Computed values

With PBEsol, we obtain for a nanosheet of ScGe2SbSe5 (in-plane strain: -3%, biaxial) a mean nearest-neighbour (NN) spacing of 2.702 Å, a thickness between the outermost atoms of 13.35 Å, a minimum distance from Se to its nearest neighbors of 2.581 Å and a maximum first-shell Se–neighbour separation r_max of 2.961 Å.
In experiments on unstrained Ga2O3 (C2/m), the volume is 10.44 Å³/atom (273 K, diffraction). Calculations on monoclinic gallium sesquioxide (biaxially strained by +1% in the (001) plane) with MACE-MPA-0 (machine-learned potential) yield a mean atomic volume of 11.1 Å^3/atom.
Calculations on a nanosheet of NbHfSe4 (in-plane uniaxial ε = +0.5%, ⊥ shortest lattice translation) with PBEsol yield an electron work function of 5.01 eV.
With MACE-MPA-0 (machine-learned potential), we obtain for PtCoSi2 (space group Pmc2_1, #26) (biaxially strained by +2.25% in the (001) plane) an E(ε) − E(0) of 13.04 meV atom⁻¹ and a mean in-plane stress (negative in compression) of 6.698 GPa.
Calculations on SnGeSi2O8 (space group C2, #5) (biaxially strained by +2.4% in the (100) plane) with PBEsol yield a conduction-band effective mass of 0.66 m_e.
Calculations on NbZr2HfO8 (space group Pmm2, #25) ([100] axis strained uniaxially by -3%) with PBEsol yield a maximum first-shell Hf–neighbour separation r_max of 2.070 Å and a mean lateral strain ε_lat of 1.061 %.
Calculations on ordered Sc0.75In0.25N (space group Pm-3m, #221) with PBEsol yield a mean atomic volume of 11.5 Å^3/atom.
Calculations on diplatinum silicide (space group P6_3/mmc, #194) (in the unit cell of Ni2Si) with r2SCAN yield a density of states N(E) averaged over approximately EF ± 0.2 eV of 0.318 states/eV per atom.